First-principles data

1. monoclinic Ge2PbCl7F [Cm], constrained to the Ge2SnCl7F lattice: LDA m_h* (harmonic average over directions) 1.450 m₀
2. tetragonal InS [I4/mmm]: LDA volume per atom 21.4 Å^3/atom; vs lab value: InS (Pnnm): volume 23.29 Å³/atom (diffraction)
3. tetragonal ordered Sr0.5Ca0.5Te2 [P4/nbm], uniaxial strain ∥ [110]: -0.8%: HSE06 volume per atom 32.9 Å^3/atom
4. Cd2HfZrN4 [P2/m], on the lattice of Mg2HfZrN4: r2SCAN (remark: doubtful) electron band mass 0.91 m₀
5. hexagonal Pd2Al3 [P6_3/mmc], at p = 6 GPa: EAM (force field) (remark: doubtful: it relaxed to a cell whose proportions differ from the given one's by over 8%) volume per atom 17.3 Å^3/atom
6. full-Heusler ZrCo2Ga, biaxially strained by +2% in the (001) plane, cell otherwise fixed: r2SCAN net spin moment 0.27 μB per atom
7. Li2TiBr6 [P-31m]: TASK (remark: doubtful) electron band mass 4.03 m₀
8. monoclinic TlH3Cu2S2O10 [C2/m]: r2SCAN volume per atom 11.1 Å^3/atom
9. monoclinic Ag2CdGeS3Se [Cm]: PET-OMat-S (machine-learned potential) volume per atom 24.5 Å^3/atom
10. trigonal PbMg2Cl6 [P-31m]: HSE06 calculated lowest direct band-gap energy E_dir 5.274 eV, median photon energy hν for optical transitions 10.64 eV
11. orthorhombic Ir2Sn [Pnma]: SevenNet-0 (machine-learned potential) volume per atom 16.4 Å^3/atom
12. orthorhombic HfO3 [Cmcm]: r2SCAN electron band mass 0.96 m₀
13. tetragonal Sr2CoO3Cl [P4/nmm], nonmagnetic calculation: rMS-RPBEl calculated lowest direct band-gap energy E_dir 0.756 eV
14. orthorhombic TiTaCo4Ni2 [Pmm2]: PBEsol ρ 10.59 g/cm^3, average nearest-neighbor distance 2.496 Å, lattice constant a 3.574 Å, lattice constant b 3.617 Å, unit-cell edge length c 7.058 Å, average distance from the Ni site to its 12 nearest neighbors 2.536 Å
15. CsRbSnI6 [P4/nmm]: HSE06 (remark: doubtful: it includes the strain energy of another functional's geometry) energy relative to the F-43m ordering -0.899 meV atom⁻¹
16. monoclinic Sb2Se5 [C2/m], constrained to the As2Se5 lattice: r2SCAN+D3(BJ) DOS within ~0.2 eV of E_F 0.135 states/eV per atom